r²SCAN+rVV10 predicts that Rb3Bi3USe8 (space group R-3m) has a total magnetic moment per atom of 0.00 μ_B/atom. r²SCAN+U gives MnSc2TiO6 (space group P21/c) a total magnetic moment per atom of 0.00 μ_B/atom. r²SCAN+rVV10 gives MnZr6Cl15 (space group Im-3m) a total magnetic moment per atom of 0.09 μ_B/atom. r2SCAN meta-GGA gives Ag3CrO6 (space group Cmc21) a total magnetic moment per atom of 0.10 μ_B/atom. r²SCAN+U gives Ra2MnPuO6 (space group Fm-3m) a total magnetic moment per atom of 0.00 μ_B/atom. r2SCAN meta-GGA gives CaIrO3 (space group P6322) a total magnetic moment per atom of 0.10 μ_B/atom. Measurements on CaIrO3 (Cmcm) find a saturation moment per atom of 0.008 μB (polycrystal, 5 K, SQUID magnetometry). r2SCAN meta-GGA gives V2Pd9Ga (space group P4/mmm) a total magnetic moment per atom of 0.00 μ_B/atom. r²SCAN+rVV10 gives C8H34Co4N4O18P6 (space group P-1) a total magnetic moment per atom of 0.00 μ_B/atom. r2SCAN meta-GGA predicts that KMnTeO6 (space group P312) has a total magnetic moment per atom of 0.22 μ_B/atom. r2SCAN meta-GGA gives Fe7Al3 (space group C2/m) a total magnetic moment per atom of 1.72 μ_B/atom. r2SCAN meta-GGA gives Co2Ni (space group I41/amd) a total magnetic moment per atom of 1.46 μ_B/atom. r²SCAN+rVV10 gives PuSn2Sb (space group P4/mmm) a total magnetic moment per atom of 0.00 μ_B/atom. r2SCAN meta-GGA predicts that Zr3TiCu2 (space group P4/mmm) has a total magnetic moment per atom of 0.17 μ_B/atom. r²SCAN+U predicts that Tl-2201 (Tl2Ba2CuO6) (space group I4/mmm) has a total magnetic moment per atom of 0.00 μ_B/atom. r²SCAN+rVV10 gives RbCr5Te8 (space group C2/m) a total magnetic moment per atom of 1.07 μ_B/atom. r2SCAN meta-GGA gives V9Au2Al (space group Pmmm) a total magnetic moment per atom of 0.01 μ_B/atom. r²SCAN+rVV10 gives CuZrI6 (space group C2) a total magnetic moment per atom of 0.00 μ_B/atom. r²SCAN+rVV10 predicts that CsEuHgTe3 (space group Cmcm) has a total magnetic moment per atom of 0.00 μ_B/atom. r²SCAN+rVV10 predicts that Cs2TlBaBr6 (space group P21/c) has a total magnetic moment per atom of 0.00 μ_B/atom. r2SCAN meta-GGA predicts that VNiGe (space group Pnma) has a total magnetic moment per atom of 0.00 μ_B/atom. r2SCAN meta-GGA predicts that Si64Se (space group P-43m) has a total magnetic moment per atom of 0.00 μ_B/atom. r2SCAN meta-GGA gives Ba4Sr3Ca (space group C2/m) a total magnetic moment per atom of 0.00 μ_B/atom. r2SCAN meta-GGA predicts that V3Ru3Pt2 (space group Pmmm) has a total magnetic moment per atom of 0.19 μ_B/atom. r²SCAN+rVV10 predicts that Tl3UNp2S6 (space group C2/m) has a total magnetic moment per atom of 0.92 μ_B/atom. r2SCAN meta-GGA predicts that CaSc3(BO3)4 (space group R32) has a total magnetic moment per atom of 0.05 μ_B/atom. r2SCAN meta-GGA predicts that La3Co7C2 (space group R-3m) has a total magnetic moment per atom of 0.00 μ_B/atom. r2SCAN meta-GGA predicts that MnAu4 (space group C2/m) has a total magnetic moment per atom of 0.88 μ_B/atom. When MnAu4 (Ni4Mo type, I4/m) is measured, the saturation moment per atom is 0.83 μB (extrapolated to 0 K). r²SCAN+rVV10 predicts that NaLi2PuBr6 (space group R3) has a total magnetic moment per atom of 0.50 μ_B/atom. r2SCAN meta-GGA gives Ta6VMn5 (space group Cmmm) a total magnetic moment per atom of 0.14 μ_B/atom. r²SCAN+U predicts that CeMn(AsO4)2 (space group I-4m2) has a total magnetic moment per atom of 0.00 μ_B/atom. r2SCAN meta-GGA gives LiTlPu2S4 (space group Cmcm) a total magnetic moment per atom of 0.00 μ_B/atom. r²SCAN+rVV10 gives Rb2AmBr6 (space group C2/m) a total magnetic moment per atom of 0.56 μ_B/atom.